PBEsol gives MnAlF5 (No. 63) (ferromagnetic) a volume of 12.2 Å³/atom. In the lab, MnAlF5 (Cmcm) shows a volume of 12.03 Å³/atom (diffraction).
PBEsol predicts that NbNi9Ga2 (No. 123) has a volume of 11.3 Å³/atom.
PBE+D3(BJ) gives beta-GaS (under biaxial strain of -1.5% in the (0001) plane) a volume of 21.0 Å³/atom. In experiments on unstrained GaS (P63/mmc), the volume is 21.57 Å³/atom (diffraction).
PET-OMAD-S (machine-learned potential) predicts that CaAl2Ge2 (No. 164) (uniaxial [0001] strain of -0.8%) has a volume of 21.0 Å³/atom. In the lab, unstrained CaAl2Ge2 (P-3m1) shows a volume of 21.68 Å³/atom (293 K, diffraction).
AM05 gives Mg3PAs (No. 67) a volume of 23.1 Å³/atom.
PBE+U predicts that Tl4V2O7 (No. 164) has a volume of 19.6 Å³/atom. Experimentally, it has a volume of 18.17 Å³/atom (293 K, diffraction).
MACE-MPA-0 (machine-learned potential) gives InGa2AlO6 (No. 146) (under biaxial strain of +1% in the (0001) plane) a volume of 10.5 Å³/atom.
MACE-MPA-0 (machine-learned potential) predicts that CoNiIn2 (No. 123) (under biaxial strain of -0.8% in the (001) plane) has a volume of 15.4 Å³/atom.
MACE-MPA-0 (machine-learned potential) gives InGaPSb (No. 160) (under biaxial strain of -0.75% in the (0001) plane) a volume of 27.7 Å³/atom.
Stillinger-Weber (force field) gives Hg2SSe (No. 8) (under biaxial strain of -1.2% in the (001) plane) a volume of 26.3 Å³/atom.
PBEsol predicts that LuSe (No. 216) has a volume of 29.3 Å³/atom. As measured, LuSe (Fm-3m) has a volume of 21.67 Å³/atom (diffraction).
PBE gives YGaN2 (No. 123) (under 3 GPa pressure) a volume of 12.6 Å³/atom.
MACE-MPA-0 (machine-learned potential) gives GeCTe4 (No. 9) a volume of 33.2 Å³/atom.
GFN1-xTB (tight binding) predicts that In3GaN4 (No. 215) (under biaxial strain of -0.75% in the (001) plane) has a volume of 16.0 Å³/atom.
vdW-DF predicts that NaAgCl2 (No. 123) has a volume of 24.0 Å³/atom.
PBE+D3(BJ) predicts that alpha-Bi2SeO5 (under biaxial strain of -0.8% in the (001) plane) has a volume of 16.0 Å³/atom. Measurements on unstrained Bi2SeO5 (Aem2) find a volume of 15.91 Å³/atom (293 K, diffraction).
r2SCAN gives Zr3GeSn2 (No. 8) a volume of 21.9 Å³/atom.
PET-MAD-S 1.6 (machine-learned potential) predicts that Pd3Ag3Sn2 (No. 25) has a volume of 17.3 Å³/atom.
Tersoff (force field) predicts that hexagonal diamond Si (No. 194) has a volume of 20.0 Å³/atom. Experimentally, Si (Fd-3m) has a volume of 20.02 Å³/atom (diffraction).
MACE-MPA-0 (machine-learned potential) predicts that Ge3Se2O4 (No. 5) has a volume of 20.6 Å³/atom.
PET-MAD-S 1.6 (machine-learned potential) gives Cd3Se2Te (No. 156) a volume of 30.9 Å³/atom.
MEAM (force field) predicts that MnFe2Co3 (No. 65) has a volume of 11.6 Å³/atom.
PBE+D3(BJ) gives WSSe (No. 156) (under biaxial strain of +0.8% in the (0001) plane) a volume of 18.8 Å³/atom.
PET-OMAD-S (machine-learned potential) gives BaHg2As2 (No. 139) (uniaxial [110] strain of +2.4%) a volume of 25.9 Å³/atom.
MEAM (force field) predicts that Ni (under biaxial strain of -0.75% in the (111) plane) has a volume of 10.8 Å³/atom. In experiments on unstrained Ni (Fm-3m), the volume is 10.94 Å³/atom (293 K, diffraction).
r2SCAN predicts that Ba2SnPbO6 (No. 123) has a volume of 14.9 Å³/atom.
AM05 gives InAlO3 (No. 160) (under biaxial strain of -3% in the (11-20) plane) a volume of 10.8 Å³/atom.
PBE+D3(BJ) gives Sb2Se2Te (No. 160) (under biaxial strain of +1% in the (0001) plane) a volume of 28.1 Å³/atom. Measurements on unstrained Sb2Se2Te (R3m) find a volume of 28.79 Å³/atom (diffraction).
SevenNet-0 (machine-learned potential) predicts that AgAl (P-6m2) (+1% biaxial strain in the (0001) plane) has a volume of 17.2 Å³/atom. As measured, unstrained AgAl (R-3m) has a volume of 17.18 Å³/atom (diffraction).
PBE+D3 predicts that In3Ga2P4As (No. 160) (under 4 GPa pressure) has a volume of 23.4 Å³/atom.
PBEsol predicts that Zn2STe (No. 160) has a volume of 23.5 Å³/atom.
PBEsol+D3(BJ) gives wurtzite GaSb a volume of 28.1 Å³/atom.